First-principles data

According to DFT-PBE, a Mg-on-Cu substitution (site 1 of 2) in kesterite Cu2ZnSnSe4 (I-4, no. 82) (sublattice concentration 1/8) has a lattice parameter a of 5.824 Å, a unit cell dimension c of 11.57 Å, a ⟨dNN⟩ (dopant site, 4-fold coordination) of 2.591 Å and a change in average atomic volume of 2.235 %.
Measurements on MgGeN2 (Pna21) find a = 5.502, b = 6.625, c = 5.184 Å (293 K, powder XRD, on the paper's own axes) and a density of 4.41 g/cm³ (X-ray density, X-ray powder diffraction). According to DFT-PBE, orthorhombic MgGeN2 (Pna2_1, no. 33) has a lattice parameter a of 5.562 Å, a lattice constant b of 6.674 Å, a unit cell dimension c of 5.234 Å, a D_calc of 4.272 g/cm3, a mean nearest-neighbour (NN) spacing of 1.935 Å and an avg. distance from Ge to its 4 NNs of 1.893 Å.